Computed values

rev-vdW-DF2 predicts that PbMg(CO3)2 in R-3 has an atomic volume of 12 Å^3/atom. DFT-r2SCAN predicts that YZr2H3 (yttrium zirconium hydride) in P4/nmm has an atomic volume of 14 Å^3/atom. DFT-r2SCAN gives Lu2PbC (lutetium lead carbide) in P63/mmc an atomic volume of 21 Å^3/atom. r2SCAN+rVV10 predicts that Hg2SnF4 (mercury tin fluoride) in I4/m has an atomic volume of 18 Å^3/atom. DFT-r2SCAN gives sodium hexafluoroplumbate(IV) in P-31m an atomic volume of 14 Å^3/atom. Experimentally, SnSO4 (Pnma) has a volume of 13.87 Å³/atom (diffraction). DFT-r2SCAN predicts that SnSO4 in Pnma has an atomic volume of 15 Å^3/atom. r2SCAN+rVV10 gives NaGeAs in P63mc an atomic volume of 23 Å^3/atom. HSE06+D3 gives BaSi4H2 in P-3m1 an atomic volume of 19 Å^3/atom.